Simulation summary

Task: estimate the r2SCAN+D3(BJ) result for CS₂ (carbon disulfide) in Cmce, no. 64 (-1.6% (001) biaxial strain).
Answer: strong-absorption onset (α = 10 μm⁻¹) 3.400 eV, power reflection coefficient at 589 nm 17.01 %, index of refraction n for 589 nm light 2.404, imaginary refractive index (589 nm) 0.000, index of refraction n for 193 nm light 1.230 and imaginary refractive index (193 nm) 0.051

Q: What does BLYP give for MoGe in Pnma, no. 62 (remark: doubtful: it includes the strain energy of another functional's geometry)?
A: The formation energy from the elements is 0.2 eV per atom.

Task: estimate the PBEsol result for Ge3Si2C in Cm (at 12 GPa).
Answer: cell volume per atom 16 Å^3/atom

Q: What does vdW-DF3-opt2 give for ordered Nb₀.₂₅Ta₀.₇₅B in Pmm2, no. 25?
A: The cell volume per atom is 11 Å^3/atom.

Q: What does PBEsol+D3(BJ) give for CsCdSb in P6₃mc, no. 186?
A: The formation energy from the elements is -0.2 eV per atom.

Task: estimate the MACE-MPA-0 (machine-learned potential) result for RhIrNi2Al4 in Pmm2.
Answer: formation energy from the elements -0.8 eV per atom

Task: estimate the r2SCAN result for FePd (iron palladium) in R3̄m, no. 166 (remark: doubtful: it includes the strain energy of another functional's geometry).
Answer: energy per atom referenced to the CsCl-type structure -10.85 meV per atom

Task: estimate the PBEsol result for BaCrSe₃ in Pm3̄m, no. 221 (lattice fixed to that of BaMoSe₃).
Answer: c44 14.58 GPa, maximum spin magnetic moment on a single atom 2.730 Bohr magnetons, polycrystalline Poisson's ratio ν (Hill average) 0.419, longitudinal acoustic velocity (polycrystalline average) 3.327 km/s, transverse elastic wave velocity in the polycrystal 1.241 km/s and Debye characteristic temperature from elastic data 144.0 K

Task: estimate the r2SCAN result for Ru₆In₅Sn in Cmmm, no. 65 (+1% (001) biaxial strain).
Answer: average DOS within approximately ±0.4 eV of the Fermi level 0.935 states/eV per atom, energy relative to the unstrained structure 2.626 meV per atom and ⟨σ_∥⟩ (tension positive) 2.645 GPa

Task: estimate the r2SCAN result for CuTiN₂ in Pnma, no. 62.
Answer: cell volume per atom 11 Å^3/atom

Q: What does r2SCAN give for tetragonal lanthanum oxyfluoride?
A: The cell volume per atom is 16 Å^3/atom.
As measured, LaOF (P4/nmm) has a volume of 16.32 Å³/atom (diffraction).

Task: estimate the r2SCAN+D3(BJ) result for C₃H₂₀Cl₂N₂O₅Pt in P1̄, no. 2 (2 GPa).
Answer: cell volume per atom 8 Å^3/atom
In experiments on C3H20Cl2N2O5Pt (P-1) at ambient pressure, the volume is 9.32 Å³/atom (150 K, diffraction).

Task: estimate the MACE-MPA-0 (machine-learned potential) result for Au₂GaTe₃ in Cc, no. 9.
Answer: formation energy from the elements -0.2 eV per atom

Q: What does PBEsol give for Na₂HfTaO₆ in P4/mmm, no. 123?
A: The compression modulus is 175 GPa.

Task: estimate the vdW-DF result for Sr₂AgO₂I in R3̄m, no. 166.
Answer: c33 79.42 GPa, c44 13.97 GPa, polycrystalline Poisson's ratio ν (Hill average) 0.319, longitudinal acoustic velocity (polycrystalline average) 3.844 km/s, transverse elastic wave velocity in the polycrystal 1.981 km/s and Debye characteristic temperature from elastic data 221.3 K

Q: What does PBEsol+DMFT give for Mn3Au5 in Cmmm (at 6 GPa)?
A: The largest paramagnetic-state d-shell local moment at long times is 3.878 Bohr magnetons and the largest unscreened (instantaneous) d-shell local moment is 3.957 Bohr magnetons.

Task: estimate the PBEsol result for Zr₄Cu in C2/m, no. 12.
Answer: average DOS within approximately ±0.2 eV of the Fermi level 1.079 states/eV per atom

Task: estimate the r2SCAN-L result for ReTe₂ (rhenium ditelluride) in P6̄m2, no. 187.
Answer: average DOS within approximately ±0.4 eV of the Fermi level 0.723 states/eV per atom

Q: What does AM05+SOC give for C₄H₁₂AgN₂O₆ in C2/c, no. 15?
A: The calculated band gap is 0.0 eV.

Q: What does rev-vdW-DF2 give for InSb3S2Te4 in Pm (+2% biaxial strain in the (001) plane, other dimensions held)?
A: The energy relative to the unstrained structure is 6.081 meV per atom and the ⟨σ_∥⟩ (tension positive) is 1.588 GPa.

Q: What does r2SCAN give for K₂CaTiSe₄ in P1̄, no. 2 (P1̄ atomic arrangement)?
A: The formation energy from the elements is -1.6 eV per atom.

Task: estimate the PBEsol result for CuCrO2 in P63/mmc (+0.75% biaxial strain in the (0001) plane).
Answer: ε_zz (z normal to the (0001) plane) -0.446 %

Task: estimate the EAM (force field) result for TaCo₇ in Fm3̄m, no. 225 (remark: without LO-TO splitting).
Answer: highest Γ-point phonon frequency 308 1/cm

Task: estimate the mBEEF result for In₂O₃ (indium(III) oxide) in P6₃mc, no. 186 (12 GPa).
Answer: power reflection coefficient at 589 nm 17.46 %, index of refraction n for 589 nm light 2.320, imaginary refractive index (589 nm) 0.469, index of refraction n for 193 nm light 2.000 and imaginary refractive index (193 nm) 0.816
In the lab, In2O3 (Ia-3) at ambient pressure shows a refractive index of 2.05 (298 K, at photon energy near the band gap).

Q: What does PBEsol give for Mn₂CrSiS₆ in R3, no. 146?
A: The formation energy from the elements is -0.6 eV per atom.

Task: estimate the BKS (force field) result for beta-cristobalite silica in I4̄2d, no. 122 (-1.2% (100) biaxial strain) (remark: doubtful).
Answer: energy relative to the unstrained structure 1.331 meV per atom and ⟨σ_∥⟩ (tension positive) -0.903 GPa

Q: What does HSE06 give for InBiO₄ in Cmcm, no. 63 (lattice fixed to that of InVO₄)?
A: The calculated band gap is 1.7 eV.

Task: estimate the r2SCAN result for CdPb₃SSe₃ in Amm2, no. 38 (Amm2 atomic arrangement).
Answer: cell volume per atom 28 Å^3/atom

Q: What does mBJ give for LuScCu₂O₂Se₂ in P4mm, no. 99?
A: The effective mass of electrons is 1.48 m0.

Task: estimate the N12 result for IrGa₄Al in I4/mcm, no. 140.
Answer: formation energy from the elements -0.4 eV per atom

Task: estimate the r2SCAN result for La2AsN in P4/mmm (-1.2% uniaxial strain along [110]).
Answer: energy relative to the unstrained structure 2.006 meV per atom and applied uniaxial stress (σ > 0 for tension) -2.130 GPa

Q: What does PBE0 give for CdMnSe₂ in Cm, no. 8?
A: The calculated band gap is 2.8 eV.